GW (G₀W₀@PBE) gives AlAs2Ga2Sb (space group Cm, no. 8) a calculated band gap of 1.07 eV. HSEsol predicts that InSbSe3 (space group R3m, no. 160) (under biaxial strain of +1.5% in the (0001) plane) has a calculated band gap of 0.75 eV. In experiments on unstrained InSbSe3 (Pnma), the band gap is 0.92 eV (optical measurement). HSE06 predicts that wurtzite CuCl (space group P63mc) (+2% uniaxial strain along [1-100], other dimensions held) has a calculated band gap of 2.35 eV. In experiments on unstrained CuCl (F-43m), the band gap is 3.4 eV (direct). HSE06@PBE gives Y3C2I (space group P-3m1) (remark: doubtful: the step to a band edge, which was taken from another method's bands, may not hold here) a calculated band gap of 1.10 eV. RPBE predicts that hafnia (space group P4_2/nmc, no. 137) (under uniaxial strain of -1% in the [001] direction) has a calculated band gap of 4.80 eV. As measured, unstrained HfO2 (phase not stated) has a band gap of 5.55 eV. PBEsol gives AlGa3Hf4 (space group Pmmm, no. 47) a calculated band gap of 0.00 eV. HSE06 gives Sn2SSe2Te (space group P3m1) a calculated band gap of 0.00 eV. HSEsol predicts that sodium hydroxide (space group R3m, no. 160) (under +2.25% shear between [0001] and [11-20]) has a calculated band gap of 5.14 eV. rev-vdW-DF2 predicts that Br2HfMnO2 (space group Cmm2, no. 35) has a calculated band gap of 1.67 eV. WC gives LiO4V2 spinel a calculated band gap of 0.00 eV. MS2 gives an ultrathin sheet of zirconium ditelluride (uniaxial strain ε_xx = +0.5%, x ∥ shortest lattice vector) a calculated band gap of 0.00 eV. HSE06@PBE predicts that Be3ZnO3Se (space group Pm) (-0.75% uniaxial strain along [100]) has a calculated band gap of 1.35 eV. HSE06@PBE predicts that GeO6Si2 (space group C2, no. 5) (under biaxial strain of +1.5% in the (001) plane) has a calculated band gap of 6.42 eV. GW (G₀W₀@LDA) gives Janus SnSSe (space group P3m1) (-0.75% biaxial strain in the (0001) plane) a calculated band gap of 1.10 eV. In the lab, SnSSe (alloy, P-3m1) shows a band gap of 1.59 eV (nanostructure, diffuse reflectance). HSE06@PBE gives MgPbO3 (space group R3c) (at 5 GPa) a calculated band gap of 2.18 eV. HSE06@PBE predicts that zirconium disulfide (space group Pca2_1, no. 29) has a calculated band gap of 1.89 eV. Experiment gives ZrS2 (phase not stated) a band gap of 1.7 eV (bulk). PW91 gives Si3CGe2 (space group P3m1) (-4.5% biaxial strain in the (0001) plane) a calculated band gap of 0.00 eV. GW (G₀W₀@PBE) gives YTaO4 (space group P-4m2) (on the lattice of InTaO4) a calculated band gap of 3.91 eV. When unstrained YTaO4 (phase not stated) is measured, the optical gap is 5.1 eV (absorbance spectrum). vdW-DF-C09 gives MoSe4Sn (space group P3m1, no. 156) (using the SnMoS4 cell parameters) a calculated band gap of 0.00 eV. rSCAN gives C2Cs2Pt (space group P-3m1, no. 164) a calculated band gap of 1.31 eV. PBE+D3(BJ) predicts that Al2BrClSe2 (space group Pmm2, no. 25) (+2.4% biaxial strain in (001), no Poisson relaxation) has a calculated band gap of 1.50 eV. PW91 gives beta-Si3N4 (space group P63/m) (started as P63/m) a calculated band gap of 4.23 eV. Experiment gives Si3N4 (amorphous) a band gap of 5.0 eV (stoichiometric). PBEsol predicts that Al2GaInN4 (space group Pm, no. 6) (under biaxial strain of +0.75% in the (010) plane) has a calculated band gap of 1.52 eV. HSE03 gives titanium dioxide (space group Pnma, no. 62) a calculated band gap of 4.35 eV. When TiO2 (anatase, I41/amd) is measured, the band gap is 3.2 eV.